| Compound | Symmetry | System | observed | Functional | Average volume per atom [Å^3/atom] |
|---|---|---|---|---|---|
| Pb2GeSi | C222 | - | - | r2SCAN | 24.9 |
| SnSb2O6 | R3 | R3 order with 35% unlike pairs | - | r2SCAN | 16.0 |
| Pd5PtSi3 | Amm2 | +0.75% uniaxial strain along [001] | - | SevenNet-0 (machine-learned potential) | 14.7 |
| Hf2ZrTiN4 | P2/m | -0.5% biaxial strain in the (001) plane | - | PBEsol | 11.0 |
| SnPbSeTe | P4/mmm | +1.5% uniaxial strain along [001] | - | r2SCAN | 31.5 |
| Y2MgTe4 | P-6m2 | +1% biaxial strain in the (0001) plane | - | revPBE | 42.3 |
| ilmenite TiMgO3 | - | at 3 GPa | TiMgO3 (R-3) at ambient pressure: volume 10.25 Å³/atom (diffraction) | rigid-ion Morse (force field) | 10.4 |
| GaInN2 | P4/mmm | - | - | PET-MAD-S 1.6 (machine-learned potential) | 11.1 |
| Cu2CoPtAl4 | Cmmm | - | - | r2SCAN | 12.9 |
| Li2BrI | R3m | - | - | PBE | 29.4 |
| Co6NbTa | P4/mmm | +0.8% biaxial strain in the (001) plane | - | PBEsol | 11.7 |
| TaAs2 | C2/m | +1.6% biaxial strain in the (010) plane | - | PET-OMAD-S+D3(BJ) (machine-learned potential) | 17.4 |
| SnPbTe2 | P4/mmm | - | - | PET-OMat-S (machine-learned potential) | 34.3 |
| Ga2SbAs | R3m | - | - | PBE | 27.3 |
| TiZrS4 | P-3m1 | +2% biaxial strain in the (0001) plane | - | SevenNet-0+D3(BJ) (machine-learned potential) | 20.4 |
| Ni3CoSi8 | C2/m | - | - | PET-MAD-S 1.6 (machine-learned potential) | 12.7 |